Computed values

Calculations on ScCsSe2 [R-3m] with HSE06 yield a computed energy gap of 2.2 eV.
Calculations on orthorhombic LaSO [Cmce, No. 64] with evGW0@PBEsol yield a computed energy gap of 3.2 eV. Experimentally, it has an optical gap of 2.56 eV (the onset of absorption within the sulphur pairs, at an unstated temperature, by diffuse reflectance, on a powder).
Calculations on hexagonal Zr$_3$PtNiAgAl$_3$ [P$\bar{6}$2c, No. 190] with HISS yield a computed energy gap of 0.0 eV.
Calculations on simple cubic Bi with PBEsol+SOC yield a computed energy gap of 0.0 eV. When Bi (phase not stated) is measured, the band gap is 0.8 eV (monolayer, planar honeycomb bonded to SiC(0001), topologically nontrivial gap).
With M06-SX, we obtain for Cd2GeSe4 [Ama2] a computed energy gap of 0.3 eV.
Calculations on tetragonal Br2 I4 Rb2 W1 [No. 139] with HSE06 (remark: doubtful: a missing or small moment may come from starting with too little spin, or none) yield a computed energy gap of 0.5 eV.
Calculations on monoclinic Ga$_6$BN$_2$As$_5$ [Cm, No. 8] with HSE06 yield a computed energy gap of 1.0 eV.
Calculations on triclinic C$_{14}$H$_8$Fe$_2$N$_6$O$_4$S$_4$ [P$\bar{1}$, No. 2] (at a pressure of 8 GPa) with DD-RSH-CAM yield a computed energy gap of 3.4 eV.